First-principles data

Formula; Symmetry; Case; Functional; Remark; Result; experiment
CsH2PO4; Fdd2, #43; -; PBEsol; -; E_form -1.96 eV per atom; CsH2PO4 (P21/m): formation enthalpy = -374 kcal/mol (298 K)
Cs3RhClF5; Cm, #8; -; vdW-DF-cx; -; average volume per atom 25.4 Å3/atom; -
Ba4CaTe5; R-3m, #166; -; vdW-DF; doubtful: it includes the strain energy of another functional's geometry; E_form -1.98 eV per atom; -
Ti6NiBi2; P-62m, #189; -; PET-OMat-S (machine-learned potential); -; average volume per atom 18.6 Å3/atom; -
As2SO2; P1, #1; 56% unlike-species pairs, P1 ordering; r2SCAN+D3(BJ); -; average volume per atom 20.0 Å3/atom; -
PdGa6; P4/mmm, #123; -; LDA; -; DOS within ~0.2 eV of EF 0.330 states/eV per atom; -
ScSb; P63/mmc; started as NiAs type; vdW-DF2; -; "DOS within ~0.2 eV of EF 0.236 states/eV per atom; average electron speed at the Fermi level 4.079 10⁵ m/s; G_VRH 36.29 GPa; Young's modulus (Voigt–Reuss–Hill average) 89.65 GPa; energy relative to the rock-salt phase -12.56 meV/atom; ν_VRH 0.235"; -
Ru2Nb2C3; C2/m, #12; +2% equibiaxial strain in (010), other strain components zero; r2SCAN; -; "average nearest-neighbour interatomic distance 2.103 Å; shortest center-to-vertex distance in the C coordination polyhedron 2.047 Å; longest C bond length in the first coordination shell 2.288 Å"; -
C3H9ClSi; P21/m, #11; (100)-plane biaxial strain: +1%; HSE06+D3; -; "lattice constant a 6.241 Å; lattice parameter b 7.697 Å; lattice constant c 6.626 Å; theoretical density 1.134 g/cc; average nearest-neighbour interatomic distance 1.218 Å; shortest center-to-vertex distance in the Cl coordination polyhedron 2.100 Å"; C3H9ClSi (P21/m): a = 6.292, b = 7.735, c = 6.745 Å (single crystal, 157 K, single-crystal X-ray diffraction, on the paper's own axes)
In2AlNAs2; P-3m1, #164; -; r2SCAN; -; DOS within ~0.2 eV of EF 0.310 states/eV per atom; -
Sn5Pb3Si2; Imm2, #44; (010)-plane biaxial strain: -4.5%; SCAN; -; average volume per atom 31.8 Å3/atom; -
ZrMnO4; P21/c, #14; external pressure of 1.5 GPa; AK13; -; net spin moment 0.00 Bohr magnetons per atom; -
CO2; P42/mnm; -; rev-vdW-DF2; doubtful; directionally averaged hole effective mass (harmonic mean) 2.951 m0; -
LaBi2O4I; P4/mmm; -; MACE-MPA-0 (machine-learned potential); -; "G_VRH 26.21 GPa; Young's modulus (Voigt–Reuss–Hill average) 69.46 GPa; elastic stiffness coefficient c11 141.2 GPa; elastic stiffness coefficient c12 74.47 GPa; elastic stiffness coefficient c13 33.44 GPa; elastic stiffness coefficient c33 77.06 GPa"; -
VPdSi; Pnma, #62; -; PBEsol; -; lowest zone-center optical phonon frequency (negative if imaginary) 104.6 cm^-1; -
Mg2SnSiAs4; I-4, #82; +2% equibiaxial strain in (100), other strain components zero; BLYP+D3(BJ); -; directionally averaged hole effective mass (harmonic mean) 0.200 m0; -
Heusler TiFe2Al; -; -; PBEsol+DMFT; -; "largest paramagnetic-state d-shell local moment at long times 0.420 Bohr magnetons; largest instantaneous d-shell moment m_inst 1.720 Bohr magnetons; quasiparticle mass enhancement 1.507"; -
BaSrRhH5; Imm2, #44; [100] axis strained uniaxially by -2.4%; PBEsol; -; "E_strain 1.572 meV/atom; stress along the uniaxial loading direction (positive for tension) -1.222 GPa"; -
Sb; Imma, #74; -; HSE12; -; computed VBM–CBM gap 0.00 eV; Sb (amorphous): band gap = 0.1 eV
monoclinic benzene (C6H6); -; +3% equibiaxial strain in (001), other strain components zero; r2SCAN+D3(BJ)-ATM; -; effective mass of electrons 1.54 m0; -
ScTlF6; R-3, #148; in the InTlF6 lattice; r2SCAN; -; effective mass of electrons 0.89 m0; -
BiTeS; C2/m, #12; -; PET-OMAD-S (machine-learned potential); -; average volume per atom 29.7 Å3/atom; -
Mo4Re; I4/m, #87; -; LDA; -; DOS within ~0.2 eV of EF 0.853 states/eV per atom; -
Ti3Si2O; C2/m, #12; -; r2SCAN+D3(BJ)-ATM; -; average volume per atom 13.6 Å3/atom; -
CsGeTaS5; P-1, #2; -; r2SCAN; doubtful; directionally averaged hole effective mass (harmonic mean) 1.107 m0; -
CuZnGa2; Cmcm; -3% biaxial strain in the (010) plane; MS0; -; DOS within ~0.2 eV of EF 0.249 states/eV per atom; -
BaAl2TiO6; P4/mmm, #123; -; PBEsol; -; average volume per atom 10.2 Å3/atom; -
TiSi; P213; -; PBEsol; -; computed VBM–CBM gap 0.00 eV; TiSi (Pnma): band gap = 0 eV (metallic, no gap)
MgCd5S6; C222, #21; -; PET-MAD-S 1.6 (machine-learned potential); -; "G_VRH 15.83 GPa; Young's modulus (Voigt–Reuss–Hill average) 43.67 GPa; ν_VRH 0.380; longitudinal sound velocity vl (polycrystalline) 4.337 km s⁻¹; transverse elastic wave velocity in the polycrystal 1.911 km s⁻¹; ΘD (elastic) 220.1 K"; -
Sr2CuO2Cl2; I4/mmm, #139; +3% strain along [110], no Poisson relaxation; r2SCAN; -; "DOS within ~0.2 eV of EF 0.129 states/eV per atom; E_strain 7.760 meV/atom; stress along the uniaxial loading direction (positive for tension) 4.780 GPa"; -
TiCoIrPt; P4222, #93; -; PET-OMat-S (machine-learned potential); -; lowest zone-center optical phonon frequency (negative if imaginary) -104.7 cm^-1; -
Co4NiCu3; R-3m, #166; external pressure of 7.5 GPa; LDA+SOC; -; net spin moment 0.76 Bohr magnetons per atom; -